Computed values

(1 0 0)-oriented tetragonal Al2Ru surface (I4/mmm), 9.4 Å thick; hybrid DFT (HSE06); calculated electronic band gap 0.00 eV; vs experimental value: bulk Al2Ru (Fddd): band gap = 0.3 eV (polycrystal, 95% dense, Arrhenius fit of resistivity above 500 K)
InP (indium(III) phosphide), (1 1 0) surface plane, 16.6 Å thick; HSE06@PBE; calculated electronic band gap 1.66 eV; vs experimental value: bulk InP (F-43m): band gap = 1.35 eV (300 K)
Cd2SSe (P3m1); SCAN; calculated electronic band gap 1.14 eV
(0001)-oriented hexagonal Ni3Co surface (P63/mmc), 6.0 Å thick; DFT (PBEsol); calculated electronic band gap 0.00 eV
Hf2SSe3 (P-3m1); HSE06@PBE; calculated electronic band gap 1.32 eV; vs experimental value: Hf2SSe3 (alloy, P-3m1): band gap = 1.35 eV (300 K, optical absorption edge)
(0 0 1)-oriented β-TaNO surface (P21/c), 10.1 Å thick; HSEsol; calculated electronic band gap 2.83 eV; vs experimental value: bulk TaNO (P21/c): band gap = 2.5 eV
InTe, sheet; DFT (r2SCAN); calculated electronic band gap 2.04 eV
orthorhombic Ge2SSe (Pmc21), nanosheet, 2-layer stack; rev-vdW-DF2; calculated electronic band gap 1.13 eV; vs experimental value: bulk Ge2SSe (alloy, Pnma): band gap = 1.38 eV (polarised absorption and photoreflectance)
rucklidgeite (Bi2PbTe4), nanosheet, 2-layer stack; DFT (LDA); calculated electronic band gap 0.55 eV; vs experimental value: Bi2PbTe4 (R-3m): band gap = 0.23 eV (an indirect gap, at 17 K, by angle-resolved photoemission, on a single crystal)
(1 1 0)-oriented orthorhombic AlAuMn2 surface (Pmmm), 9.0 Å thick; DFT (PBEsol); calculated electronic band gap 0.00 eV
chlorargyrite (silver(I) chloride), (0 0 1) surface plane, 16.9 Å thick; DFT (PBE); calculated electronic band gap 1.03 eV; vs experimental value: bulk AgCl (rock-salt, Fm-3m): band gap = 3.2 eV (300 K, indirect)
(0 1 0)-oriented orthorhombic Ta2HfV2C5 surface (Imm2), 4.4 Å thick; DFT (PBEsol); calculated electronic band gap 0.00 eV